crystal & space group & system & measured & method & remark & result \\
\hline
orthorhombic CuPdMgO$_{4}$ & Imma & neutral palladium-site vacancy (V$_\text{Pd}$), 28-atom cell & - & PBEsol+DMFT & - & highest long-lived on-site d-electron moment in the paramagnetic (PM) phase 1.687 Bohr magnetons; largest equal-time local magnetic moment of any d shell 1.760 Bohr magnetons \\
tetragonal Cr$_{2}$NiTe$_{4}$ & I4$_{1}$/amd & neutral antisite chromium on the tellurium sublattice (Cr$_\text{Te}$), 28-atom cell & - & GGA-PBEsol & - & mean density of states in a window of roughly ±0.4 eV centred on E$_{F}$ 0.626 states/eV per atom; spin polarisation near the Fermi level 31.37 %; net spin magnetisation per cell 25.95 Bohr magnetons; maximum site-projected spin moment 3.820 Bohr magnetons \\
monoclinic In$_{2}$CaBa$_{2}$Sb$_{4}$(010) & C2/m & 5.1 Å film & - & HSEsol+SOC & - & calculated lowest direct bandgap 0.395 eV \\
monoclinic In$_{3}$NPAs & Cm & neutral nitrogen-site vacancy (V$_\text{N}$) (site 1 of 2), 36-atom cell & - & GGA-PBEsol & - & average outward relaxation of the first-neighbor shell around the defect 0.065 Å; displacement d$_{max}$ of the most displaced host atom 0.538 Å \\
Mg2Zn3S3Te2 & R3m & (11-20) surface, 4.1 Å film & - & HSE & - & calculated energy gap 3.90 eV \\
orthorhombic zinc monoxide(100) & Pnma & 19.8 Å film & - & r2SCAN-L & doubtful: it includes the strain energy of another functional's geometry & surface energy per unit area 0.79 J/m2 \\
hexagonal Zn$_{2}$Sr(11$\bar{2}$0) & P6$_{3}$/mmc & 8.7 Å film & - & r²SCAN & - & mean density of states in a window of roughly ±0.2 eV centred on E$_{F}$ 0.580 states/eV per atom \\
HfS2 & - & Se substituting for S in a sheet, 1 in 24 & - & PBE0@PBE & - & E$_{vac}$ − E$_{CBM}$ 4.39 eV \\
trigonal Sn$_{5}$Ge$_{2}$Si$_{5}$ & P3m1 & neutral antisite germanium on the tin sublattice (Ge$_\text{Sn}$) (site 4 of 5), 36-atom cell, from the pure elements & - & r2SCAN+SOC & doubtful: it includes the strain energy of another functional's geometry & formation enthalpy -0.13 eV \\
tetragonal InIr$_{2}$W & P4/mmm & aluminum-for-indium substitution (Al$_\text{In}$), 1 in 8 & - & GGA-PBEsol & - & energy of substitution -1.09 eV \\
orthorhombic Sn$_{2}$PdLa(001) & Cmcm & 9.3 Å film & - & rMS-RPBEl & doubtful: it includes the strain energy of another functional's geometry & surface energy per unit area 0.78 J/m2 \\
tetragonal SnInNi$_{6}$ & P4/mmm & cobalt-for-nickel substitution (Co$_\text{Ni}$) (next to 2 In, 8 Ni and 2 Sn), 1 in 24 & - & r²SCAN & - & mean density of states in a window of roughly ±0.4 eV centred on E$_{F}$ 0.721 states/eV per atom; spin polarisation near the Fermi level -40.94 %; net spin magnetisation per cell 5.908 Bohr magnetons; maximum site-projected spin moment 1.847 Bohr magnetons \\
hexagonal Cu$_{3}$Pt(0001) & P6$_{3}$/mmc & 4.2 Å film & bulk Cu3Pt (disordered fcc (A1), Fm-3m): band gap = 0 eV (metallic, no gap) & r2SCAN+SOC & - & calculated energy gap 0.00 eV \\
MgSn5Te6 & C2/m & (010) surface, 13.2 Å film & - & HISS & - & valence band maximum below the vacuum level 4.94 eV \\
B$_{3}$Si & C2/m & Zn substituting for B (site 4 of 4), 1/48 substitution & - & HSE & doubtful: it includes the strain energy of another functional's geometry & energy of substitution 3.98 eV \\
CaSc4Zn5 & P4/mmm & - & - & GGA-PBEsol & without LO-TO splitting & highest optical phonon frequency at Γ 222 cm⁻¹ \\
Zr$_{2}$Mg & - & (10$\bar{1}$1) surface slab, about 14 Å thick & - & GGA-PBEsol & - & lattice parameter a 3.189 Å; b 7.936 Å; avg. NN distance r$_{NN}$ 3.035 Å; thickness t measured between outermost atomic centres 11.53 Å \\
orthorhombic AlGa$_{2}$YN$_{4}$ & Pmm2 & - & - & SCAN0 & - & strong optical absorption onset E$_{onset}$ at 10 μm⁻¹ 4.753 eV; reflectance R at λ = 589 nm 14.85 %; index of refraction at 589 nm 2.254; optical extinction coefficient at a wavelength of 589 nm 0.000; index of refraction at 193 nm 2.951; optical extinction coefficient at a wavelength of 193 nm 0.726 \\
orthorhombic In$_{2}$TeMoO$_{8}$(010) & Cmmm & 10.4 Å film & - & GAM & doubtful & vacuum work function 5.37 eV \\
Zn$_{2}$RuTi$_{3}$ & - & (101) surface slab, about 9 Å thick ({310} on the underlying cubic axes), with Hf for the outermost Ti & - & HSE & - & calculated energy gap 0.00 eV \\
IrCuS$_{2}$ & - & (11$\bar{2}$0) surface slab, about 14 Å thick (on the ordered crystal's own axes) & - & optPBE-vdW & - & valence band maximum below the vacuum level 5.36 eV \\
tetragonal Ga$_{6}$P$_{5}$As & P$\bar{4}$m2 & sulfur-for-phosphorus substitution (S$_\text{P}$) (site 3 of 3), 1 in 20 & - & MACE-MPA-0+D3(BJ) (machine-learned potential) & - & energy of substitution -0.41 eV \\
orthorhombic PtNi$_{3}$V$_{6}$ & Amm2 & - & - & SOGGA & - & calculated energy gap 0.00 eV \\
rhombohedral HgCd$_{3}$S$_{2}$Se$_{2}$(11$\bar{2}$0) & R3m & 8.4 Å film & - & HSE12 & - & E$_{vac}$ − E$_{CBM}$ 4.08 eV \\
rhombohedral Ni$_{3}$PtCo$_{4}$ & R3m & - & - & MACE-MPA-0 (machine-learned potential) & without LO-TO splitting & highest optical phonon frequency at Γ 256 cm⁻¹ \\
tetragonal InPt$_{9}$Ti$_{2}$ & P4/mmm & neutral platinum-site vacancy (V$_\text{Pt}$) (site 4 of 4), 24-atom cell, from the pure elements & - & rSCAN & doubtful: it includes the strain energy of another functional's geometry & formation enthalpy 1.49 eV \\
trigonal MoNbCr$_{2}$N$_{4}$(11$\bar{2}$0) & P3m1 & 7.0 Å film & - & GGA-PBEsol & - & avg. NN distance r$_{NN}$ 1.974 Å; slab thickness between the outermost nuclei 5.579 Å; separation of the closest pair of atoms 1.849 Å \\
Mn7CdO12 & Im-3 & neutral Mn vacancy (6-fold site), 40-atom cell & - & PBEsol+U & - & mean density of states in a window of roughly ±0.4 eV centred on E$_{F}$ 0.161 states/eV per atom; spin polarisation near the Fermi level 99.85 %; net spin magnetisation per cell 47 Bohr magnetons; maximum site-projected spin moment 3.921 Bohr magnetons \\
rhombohedral GaCr$_{3}$N & R$\bar{3}$m & mercury-for-gallium substitution (Hg$_\text{Ga}$), 1 in 7 & - & GGA-PBEsol & - & mean density of states in a window of roughly ±0.4 eV centred on E$_{F}$ 1.061 states/eV per atom \\
Sb2Se2Te & R3m & Cu substituting for Sb (next to 3 Se and 3 Te), 1 in 14 & - & r²SCAN & doubtful: it includes the strain energy of another functional's geometry & energy of substitution 0.93 eV \\
cubic TlNaFr$_{2}$Cl$_{6}$ & Fm$\bar{3}$m & neutral antisite thallium on the sodium sublattice (Tl$_\text{Na}$), 40-atom cell, from the pure elements & - & GGA-PBEsol & - & formation enthalpy 1.77 eV \\
orthorhombic nickel monosilicide & Pmmn & - & bulk modulus = 162 GPa (powder, 300 K, diamond anvil cell XRD to 44 GPa) & GGA-PBEsol & - & bulk modulus B$_{0}$ 189 GPa \\